With r²SCAN, we obtain for a (103)-oriented Ce1 Ge2 Rh2 surface (space group I4/mmm) (terminated by Rh over Ge) a work function of 3.98 eV.
With r2SCAN+rVV10, we obtain for a (001)-oriented Ge1 La2 S1 surface (space group I41/amd) (terminated by Ge1 La2 S1 over Ge1 La2 S1) a work function of 3.30 eV.
With r²SCAN, we obtain for a (10-10)-oriented Nb3 Se4 surface (space group P63/m) (terminated by Nb over Se) a work function of 3.61 eV.
Calculations on a (103)-oriented La2 Te1 surface (space group I4/mmm) (terminated by Te over La) with r2SCAN+rVV10 yield a work function of 3.52 eV.
With r²SCAN, we obtain for a (001)-oriented P2 Ru2 Y1 surface (space group I4/mmm) (terminated by Y over P) a work function of 2.89 eV.
With r²SCAN, we obtain for a (010)-oriented Ca1 In4 Ni1 surface (space group Cmcm) (terminated by In over Ca) a work function of 3.93 eV.
With r²SCAN, we obtain for a (102)-oriented Pt1 Se1 surface (space group P42/mmc) (terminated by half a plane of Pt over PtSe2) a work function of 5.17 eV.
Calculations on a (001)-oriented In1 O1 Sc2 Y1 surface (space group P4/mmm) (terminated by Sc2O over YIn) with r²SCAN yield a work function of 3.13 eV.
With r²SCAN, we obtain for a (311)-oriented Ga1 Mo4 Se4 Te4 surface (space group F-43m) (terminated by Mo over 2 Se and Mo) a work function of 4.11 eV.
With r²SCAN, we obtain for the (110) surface of GdRu2Al10 (space group Cmcm) (ending in 2 Al (out of 3 Al) over 2 Al) a work function of 3.94 eV.
With r²SCAN, we obtain for a (100)-oriented Hf1 Mg1 Pd1 Zr1 surface (space group P4mm) (terminated by MgHf over ZrPd) a work function of 3.25 eV.
Calculations on a (100)-oriented As1 Cu1 Hf1 Si1 surface (space group P4/nmm) (terminated by As1 Cu1 Hf1 Si1 over As1 Cu1 Hf1 Si1) with r²SCAN yield a work function of 4.54 eV.
With r²SCAN, we obtain for the (001) surface of Ca5Pd2Au (space group I4/mcm) (ending in half a plane of Au over 2 Ca) a work function of 3.08 eV.
With r²SCAN, we obtain for the (001) surface of Sc3Te (space group Cmcm) (ending in Sc over Sc) a work function of 3.25 eV.
Calculations on the (010) surface of Co5Ga3 (space group Cmmm) (ending in Co2Ga2 over Co3Ga) with r²SCAN yield a work function of 4.58 eV.
Calculations on the (001) surface of GeV2O6 (space group P-1) (ending in O over V) with r²SCAN yield a work function of 5.95 eV.
With r²SCAN, we obtain for a (0001)-oriented Cu1 Sm1 Sn1 surface (space group P63mc) (terminated by half a plane of Sm over Cu) a work function of 2.01 eV.
With r²SCAN, we obtain for a (100)-oriented Al surface (terminated by Al over Al) a work function of 4.33 eV. Experiment gives it a work function of 4.41 eV (fcc, (100) face).
With r²SCAN, we obtain for a (11-20)-oriented ternary skutterudite Rh2Ge3Se3 surface (space group R-3) (terminated by Se over Ge2Se2) a work function of 4.83 eV.
With r²SCAN, we obtain for a (102)-oriented Al4 Cu1 Pd1 Y2 surface (space group Amm2) (terminated by half a plane of Y over Y, Al and CuAl) a work function of 2.87 eV.
With r²SCAN, we obtain for a (001)-oriented Cu3 Ni1 surface (space group Cmmm) (terminated by NiCu over 2 Cu) a work function of 4.22 eV.
Calculations on a (100)-oriented cubic perovskite SrFeO3 surface (terminated by SrO over FeO2) with r²SCAN yield a work function of 2.74 eV.
Calculations on the (100) surface of NbNiP2 (space group Pnma) (ending in P over P and NbNi) with r²SCAN yield a work function of 4.90 eV.
Calculations on a (221)-oriented Fe5 Ga3 surface (space group Cmmm) (terminated by Fe5 Ga3 over Fe5 Ga3) with r²SCAN yield a work function of 4.65 eV.
Calculations on the (100) surface of Ca3Ag2Zn (space group P4/mmm) (ending in Ag2Zn over 3 Ca) with r²SCAN yield a work function of 3.84 eV.
Calculations on the (101) surface of Pd21Ge8 (space group I41/a) (ending in Pd over Pd3Ge) with r²SCAN yield a work function of 4.64 eV.
Calculations on a (100)-oriented Au1 La2 Pd3 Sn4 surface (space group P-4m2) (terminated by LaPd2Sn2 over LaPdAuSn2) with r²SCAN yield a work function of 4.05 eV.
With r²SCAN, we obtain for the (001) surface of Ta2Ge (space group Pnma) (ending in Ta over Ge) a work function of 4.41 eV.
Calculations on a (001)-oriented La1 Ni1 Ru1 Si2 surface (space group I-4m2) (terminated by La over Si) with r²SCAN yield a work function of 2.42 eV.
Calculations on the (100) surface of Pd2ZrSn (space group Fm-3m) (ending in half a plane of Pd over ZrSn) with r²SCAN yield a work function of 4.06 eV.
With r²SCAN, we obtain for a (110)-oriented Mo1 Sn1 Ti2 surface (space group P4/mmm) (terminated by Mo1 Sn1 Ti2 over Mo1 Sn1 Ti2) a work function of 4.57 eV.
With r²SCAN, we obtain for the (100) surface of V3Co20B6 (space group Fm-3m) (ending in B over 4 Co) a work function of 4.88 eV.